GGA-PBEsol run on hexagonal C40 TiSi2 finished: volume per atom = 13.8 Å³/atom [measured: TiSi2 (Fddd): volume = 14.14 Å³/atom (diffraction)]
PET-MAD-S 1.6 (machine-learned potential) run on SnGe4SeTe4 in I4/mmm, No. 139 finished: volume per atom = 26.9 Å³/atom
PET-OMat-S+D3(BJ) (machine-learned potential) run on Al3Ga5TeSe7 in P3m1, No. 156 finished: volume per atom = 25.2 Å³/atom
GGA-PBEsol run on RhMoSr2O6 in R-3, No. 148 finished: volume per atom = 12.2 Å³/atom
LDA run on Cu2Ge in P4/nmm, No. 129 finished: volume per atom = 13.0 Å³/atom
HSE06 run on Al5Ni2Hf in I4/mmm, No. 139 finished: volume per atom = 14.3 Å³/atom
r²SCAN run on As4Te3 in R-3m, No. 166, +1.6% (0001) biaxial strain finished: volume per atom = 26.7 Å³/atom
OFR2 run on Rh8Nb in I4/mmm, No. 139 finished: volume per atom = 13.9 Å³/atom
PET-OMat-S (machine-learned potential) run on Al3Pd2Sc in P6/mmm, No. 191 finished: volume per atom = 16.9 Å³/atom
r²SCAN run on Fe5Si7 in I4mm, No. 107 (remark: doubtful) finished: volume per atom = 12.6 Å³/atom
GFN1-xTB (tight binding) run on SC16 GaAs in Pa-3, +1.6% biaxial strain in the (001) plane finished: volume per atom = 22.6 Å³/atom [measured: unstrained GaAs (F-43m): volume = 22.59 Å³/atom (diffraction)]
PET-OMAD-S (machine-learned potential) run on GaAlO3 in C2/c, No. 15, -0.8% (001) biaxial strain finished: volume per atom = 9.8 Å³/atom